{"compound": "WMo3N4", "space_group": "P3m1", "system": "P3m1 order with 12% unlike pairs", "method": "DFT (LDA)", "crystal density [g/cc]": 11.30, "nearest-neighbor distance averaged over all atoms [angstrom]": 2.133, "lattice parameter a [angstrom]": 2.818, "c-axis length [angstrom]": 22.55}
{"compound": "Heusler Ru2FeSn", "method": "DFT-PBE", "crystal density [g/cc]": 10.37}
{"compound": "Ag4AsF", "space_group": "No. 166", "method": "DFT-PBEsol", "crystal density [g/cc]": 8.752, "nearest-neighbor distance averaged over all atoms [angstrom]": 2.460, "lattice parameter a [angstrom]": 4.753, "c-axis length [angstrom]": 15.29, "mean distance between the Ag site and its first-shell neighbors [angstrom]": 2.899}
{"compound": "MnFeIn4O8", "space_group": "No. 216", "system": "+1% equibiaxial strain in (001)", "method": "DFT-PBEsol", "remark": "not the ground state", "crystal density [g/cc]": 6.334, "nearest-neighbor distance averaged over all atoms [angstrom]": 2.084, "smallest first-neighbour distance of iron [angstrom]": 2.028, "maximum distance from Fe to its first-shell neighbors [angstrom]": 2.028, "strain perpendicular to the (001) plane [%]": -1.227}
{"compound": "InScAl4N6", "space_group": "No. 8", "method": "DFT-PBEsol", "crystal density [g/cc]": 4.126, "nearest-neighbor distance averaged over all atoms [angstrom]": 1.929, "lattice parameter a [angstrom]": 11.66, "b [angstrom]": 3.229, "c-axis length [angstrom]": 7.738, "β angle of the conventional unit cell [degrees]": 103.6}
{"compound": "double perovskite Ba2InTaO6", "method": "DFT (r2SCAN)", "crystal density [g/cc]": 7.703, "nearest-neighbor distance averaged over all atoms [angstrom]": 2.199, "lattice parameter a [angstrom]": 8.314, "average nearest-neighbor distance at the 6-coordinate In site [angstrom]": 2.164, "expt.": "a = 8.281 Å"}
{"compound": "AlVGe2", "space_group": "No. 160", "method": "DFT-PBEsol", "crystal density [g/cc]": 5.714, "nearest-neighbor distance averaged over all atoms [angstrom]": 2.701, "lattice parameter a [angstrom]": 2.793, "c-axis length [angstrom]": 28.81, "average nearest-neighbor distance at the 13-coordinate Al site [angstrom]": 2.869}
{"compound": "Zr3Si2O10", "space_group": "C2/m", "method": "DFT-PBEsol", "crystal density [g/cc]": 4.662, "nearest-neighbor distance averaged over all atoms [angstrom]": 1.819, "lattice parameter a [angstrom]": 15.06, "b [angstrom]": 3.431, "c-axis length [angstrom]": 7.701, "β angle of the conventional unit cell [degrees]": 118.7}